Calculated properties

formula; space group; system; method; remark; result; experiment
wurtzite AlAs; -; -1.2% strain applied along the [0001] axis; HSE; -; calculated E_gap 2.39 eV; unstrained AlAs (F-43m): band gap 2.17 eV (298 K)
Ga2AgNaTe4; #82; (001)-plane biaxial strain: -1.5%; PET-OMat-S (machine-learned potential); -; average volume per atom 33.2 Å³ per atom; -
B3GaAlSb5; R3m; -; r²SCAN; -; frequency of the lowest Γ-point optical mode (negative values denote imaginary frequencies) 42.36 cm-1; -
Ni7Li; #225; -; PET-OMat-S (machine-learned potential); -; frequency of the lowest Γ-point optical mode (negative values denote imaginary frequencies) 136.2 cm-1; -
Ni3Sn-type Al3La; #194; -; optB88-vdW; doubtful; electronic DOS in a window of about ±0.2 eV centered on the Fermi energy 0.321 states/eV per atom; -
Zn2Hg2CaS5; #160; -; PET-MAD-S 1.6 (machine-learned potential); -; E_f -0.87 eV atom⁻¹; -
scheelite-type ZrSiO4; -; -; PET-OMAD-S (machine-learned potential); -; bulk modulus B 235 GPa; ZrSiO4 (zircon, tetragonal, I41/amd): bulk modulus 230 GPa (earlier measurement)
InAgSb2; #25; -; HSE; doubtful: it relaxed to a cell whose proportions differ from the given one's by over 8%; E_f 0.17 eV atom⁻¹; -
Al5AsSb4; #160; -; HSE; -; frequency of the lowest Γ-point optical mode (negative values denote imaginary frequencies) 41.18 cm-1; -
Cd2Ba3Sb4; #12; -; r²SCAN+D4+SOC; -; average volume per atom 35.0 Å³ per atom; volume 34.31 Å³/atom (120 K, diffraction)
paramontroseite VO2; Pnma; +1.2% biaxial strain in the (010) plane; GGA-PBEsol; -; frequency of the lowest Γ-point optical mode (negative values denote imaginary frequencies) 58.05 cm-1; -
Ba6Sr2MgCa3; Imm2; +1.5% uniaxial strain along [100]; GAM; without LO-TO splitting; maximum zone-center phonon frequency (no LO-TO splitting) 147 cm-1; -